As measured, BaGeF6 (R-3m) has a volume of 13.63 Å³/atom (diffraction). BaGeF6 in R-3m was studied in r²SCAN+rVV10, where its mean atomic volume equals 13.5 Å³/atom.